DFT results

Within optPBE-vdW, IrPdCuGa intermetallic in F-43m (at p = 5 GPa) is found to have a density of electronic states g(E) within roughly 0.2 eV on either side of the Fermi level of 0.358 states/eV per atom and a Fermi velocity averaged over the Fermi surface of 5.623 10⁵ m/s.

Within r2SCAN meta-GGA, SrMgAg5 intermetallic in I-4m2 is found to have a crystallographic density Dx of 7.471 g/cm3, an average nearest-neighbor distance of 2.841 Å, a unit cell dimension a of 7.266 Å, a length of lattice vector c of 5.484 Å and an average distance from the Ag site to the atoms in its nearest-neighbour shell of 3.014 Å.

Within DFT (PBEsol), Ag2Ba2F2SeTe in P4mm is found to have an εs of 14.5.

Al2CO in I-42d was studied in WC, where its formation energy per atom equals -1.27 eV per atom.

Within AM05, D019 Ni3Sn is found to have a density of electronic states g(E) within roughly 0.2 eV on either side of the Fermi level of 0.579 states/eV per atom.

Within DFT (PBEsol), NaTl2AlF6 (sodium thallium aluminum fluoride) in Fm-3m is found to have a lowest q = 0 optical phonon frequency ν_opt (minus sign if imaginary) of 51.41 cm⁻¹, an average high-frequency dielectric constant of 3.015, a long-wavelength index of refraction (isotropic average) of 1.736 and a birefringence (ne − no) of 0.000.

Within r2SCAN meta-GGA, NbVRuC in P-3m1 is found to have a crystallographic density Dx of 8.466 g/cm3, an average nearest-neighbor distance of 2.235 Å, a unit cell dimension a of 2.968 Å, a length of lattice vector c of 13.21 Å and a ⟨d⟩ from the Nb site to its 3 NNs of 2.148 Å.

RbKCaH4 (rubidium potassium calcium hydride) in I4mm (sheared by +5.4% between the [001] and [100] axes) was studied in DFT (PBEsol) (remark: without LO-TO splitting), where its highest-frequency Γ mode without LO–TO splitting equals 1217 cm⁻¹.

Within HSE06 hybrid DFT, CsKSe (cesium potassium selenide) in R-3m is found to have a theoretical bandgap energy of 2.76 eV.

Within DFT (PBEsol), LaYO3 (lanthanum yttrium oxide) in P21/m is found to have a lowest q = 0 optical phonon frequency ν_opt (minus sign if imaginary) of 95.22 cm⁻¹, an average high-frequency dielectric constant of 3.823 and a long-wavelength index of refraction (isotropic average) of 1.955.

Within HSE06 hybrid DFT, Zr2CrN in R-3m is found to have a formation energy per atom of -0.77 eV per atom.

Fe2CoGe in P4/mmm was studied in PET-OMat-S (machine-learned potential), where its c44 equals 78.66 GPa and its ν (Hill average) equals 0.348.

K2PbBr4 in C2/m was studied in rev-vdW-DF2 (remark: doubtful: it relaxed to a cell whose proportions differ from the given one's by over 8%; without LO-TO splitting), where its highest-frequency Γ mode without LO–TO splitting equals 137 cm⁻¹.

Within SevenNet-l3i5 (machine-learned potential), Pb3CdS4 (lead cadmium sulfide) in Pmmm is found to have a modulus of rigidity (Hill average) of 25.01 GPa, a modulus of elasticity (Hill average) of 65.66 GPa, a ν (Hill average) of 0.313, a polycrystalline longitudinal sound velocity of 3.616 km s⁻¹, a vt (polycrystal) of 1.887 km s⁻¹ and a ΘD (elastic) of 213.6 K.

Experimentally, Ga3AlN4 (alloy, P63mc) has a band gap of 3.95 eV (film, 106 nm, 300 K, spectroscopic ellipsometry). Ga3AlN4 (gallium aluminum nitride) in P3m1 (biaxially strained by +2.4% in the (0001) plane, cell otherwise fixed) was studied in HSE06 hybrid DFT, where its theoretical smallest direct gap equals 3.304 eV.

Within r2SCAN meta-GGA, CrNi intermetallic in P4/mmm is found to have a formation energy per atom of 0.22 eV per atom.